Within r²SCAN+D4, tetragonal KHF2 is found to have a volume of 13.1 Å³ per atom. Experimentally, KHF2 (I4/mcm) has a volume of 13.68 Å³/atom (diffraction).
FeGe(OH)6 [P1] was studied in r²SCAN, at 300 K with vibrations, where its volume equals 7.7 Å³ per atom.
Within RPBE, Rb3Sb2Br9 [P-3m1, trigonal] is found to have a volume of 44.0 Å³ per atom. When it is measured, the volume is 37.89 Å³/atom (diffraction).
GaHfNi2 [Fm-3m, cubic] was studied in r²SCAN-L, where its volume equals 13.9 Å³ per atom. In the lab, it shows a volume of 13.81 Å³/atom (diffraction).
double perovskite WMgBa2O6 was studied in vdW-DF2, where its volume equals 14.3 Å³ per atom. As measured, it has a volume of 13.35 Å³/atom (diffraction).
CuSr2O2Br2 [I4/mmm, tetragonal] was studied in r²SCAN+U+rVV10, where its volume equals 19.4 Å³ per atom. Measurements on it find a volume of 19.50 Å³/atom (diffraction).
Within MS2, 1T-TiS2 [P-3m1] is found to have a volume of 20.6 Å³ per atom. In experiments on it, the volume is 19.14 Å³/atom (diffraction).
pyrochlore Os2KO6 was studied in r²SCAN+rVV10, where its volume equals 14.1 Å³ per atom. Experimentally, Os2KO6 (Fd-3m) has a volume of 14.25 Å³/atom (diffraction).
Within r²SCAN+rVV10, WOF4 [P-1, triclinic] is found to have a volume of 13.5 Å³ per atom. In the lab, WOF4 (C2/m) shows a volume of 14.86 Å³/atom (diffraction).
Within r²SCAN+U, TbMnO3 [Pnma] is found to have a volume of 11.4 Å³ per atom. In the lab, TbMnO3 (Pnma) shows a volume of 11.43 Å³/atom (diffraction).
Within BEEF-vdW, Na6Si3OS8 [P21/c, monoclinic] is found to have a volume of 22.6 Å³ per atom.
Within HSE06 hybrid DFT, B2 RuAl [Pm-3m] is found to have a volume of 13.1 Å³ per atom. Measurements on RuAl (Pm-3m) find a volume of 13.39 Å³/atom (diffraction).